[PBE+U] SnEuBaS4 (P21/c, monoclinic): enthalpy of formation = -1.69 eV atom⁻¹
[revPBE] SnZrSr2O6 (P4/mmm, tetragonal): volume = 14.6 Å3/atom
[GGA-PBE] CuYLaO4 (Aem2, orthorhombic), +1.2% biaxial strain parallel to (010): a-axis lattice constant = 5.677 angstrom, cell length b = 5.193 angstrom, length of lattice vector c = 12.80 angstrom, density = 6.254 g/cm³, mean nearest-neighbor separation = 2.105 angstrom, minimum first-shell distance around La = 2.257 angstrom
[MACE-MPA-0 (machine-learned potential)] Al3As2Sb (P3m1, trigonal): enthalpy of formation = -0.35 eV atom⁻¹
[LDA] Ge2SSe (Pmn21, orthorhombic): calculated minimum direct energy gap = 1.064 eV [measured: Ge2SSe (alloy, Pnma): smallest direct gap 1.38 eV (polarised absorption and photoreflectance)]
[SCAN] ZnAgMn6N2 (P4/mmm, tetragonal): total magnetic moment per atom = 1.84 μB/atom
[LDA+U] K2SrC2O6 (R-3m) (remark: doubtful): mh* (harmonic average over directions) = 2.334 m_0
[RPBE] Li2O (Pn-3m, cubic): volume = 13.0 Å3/atom [measured: Li2O (Fm-3m): volume 8.22 Å³/atom (diffraction)]
[GGA-PBE] Cs2Ge2Br3I3 (Pmmm, orthorhombic), at p = 1 GPa: longest Br–neighbour distance in the first coordination sphere = 2.890 angstrom, relative volume change = -4.375 %
[B3LYP] MoW3S8 (P-6m2, hexagonal), uniaxially strained by -1.2% along [0001]: calculated energy band gap = 1.75 eV [measured: Mo0.25W0.75S2 (alloy, P63/mmc): optical gap 1.9 eV (1 layer, reflectance contrast at room temperature)]
[MACE-MPA-0 (machine-learned potential)] MgSiO3 (R32, rhombohedral): incompressibility = 205 GPa [measured: MgSiO3 (orthorhombic perovskite, Pnma): bulk modulus 261 GPa]
[GGA-PBEsol] InSbSe3 (R3m, rhombohedral), at p = 8 GPa: DOS within ~0.2 eV of EF = 0.363 states/eV per atom
[LDA] zinc blende ZnS (F-43m), +1% biaxial strain in the (001) plane (remark: without LO-TO splitting): maximum zone-center phonon frequency (no LO-TO splitting) = 290 cm⁻¹ [measured: unstrained ZnS (F-43m): highest zone-centre phonon 277 cm⁻¹ (Raman scattering at room temperature)]
[GGA-PBEsol] SnZnO3 (C2/m, monoclinic), uniaxially strained by +2.4% along [010]: volume = 12.3 Å3/atom
[GGA-PBEsol] Cd3S2Se (C2/m, monoclinic): volume = 20.7 Å3/atom
[GGA-PBE] GeSi5 (I-4m2, tetragonal), -0.75% biaxial strain parallel to (001) (remark: without LO-TO splitting): maximum zone-center phonon frequency (no LO-TO splitting) = 493 cm⁻¹
[PET-MAD-S 1.6 (machine-learned potential)] TiZrN2 (P4/mmm, tetragonal): shear modulus (VRH average) = 142.9 GPa, VRH-averaged elastic modulus E = 357.8 GPa, elastic stiffness constant C11 = 419.9 GPa, elastic stiffness constant C12 = 203.8 GPa, elastic stiffness constant C13 = 97.87 GPa, elastic stiffness constant C33 = 525.6 GPa
[PBE+D3(BJ)] FePSe3 (R-3, rhombohedral), -3.6% biaxial strain parallel to (0001) (remark: doubtful): a-axis lattice constant = 5.938 angstrom, length of lattice vector c = 18.20 angstrom, density = 5.803 g/cm³, mean nearest-neighbor separation = 2.267 angstrom, minimum first-shell distance around P = 2.164 angstrom, longest P–neighbour distance in the first coordination sphere = 2.268 angstrom
[GGA-PBEsol] Ni5PdCoFe7 (P4mm, tetragonal), -1.5% biaxial strain parallel to (001): a-axis lattice constant = 2.477 angstrom, length of lattice vector c = 25.07 angstrom, density = 9.174 g/cm³, mean nearest-neighbor separation = 2.475 angstrom, minimum first-shell distance around Co = 2.467 angstrom, longest Co–neighbour distance in the first coordination sphere = 2.477 angstrom
[PBE+U] CoMn7Cd4O16 (P-4m2, tetragonal): volume = 12.2 Å3/atom
[rev-vdW-DF2] Ga2AlN3 (Imm2, orthorhombic), +1% biaxial strain parallel to (001): strain energy = 1.671 meV per atom, average in-plane stress (σxx + σyy)/2 (tensile > 0) = 2.516 GPa
[LDA] RuW2NbO8 (Cmmm, orthorhombic) (remark: doubtful): DOS within ~0.4 eV of EF = 0.328 states/eV per atom
[SevenNet-0 (machine-learned potential)] ZnCdSeTe (P3m1, trigonal), uniaxially strained by -0.8% along [11-20]: volume = 29.7 Å3/atom
[TASK] α-CoNaO2 (remark: doubtful: the result may have an error that comes from the set-up or the analysis): average electron effective mass = 1.47 m_0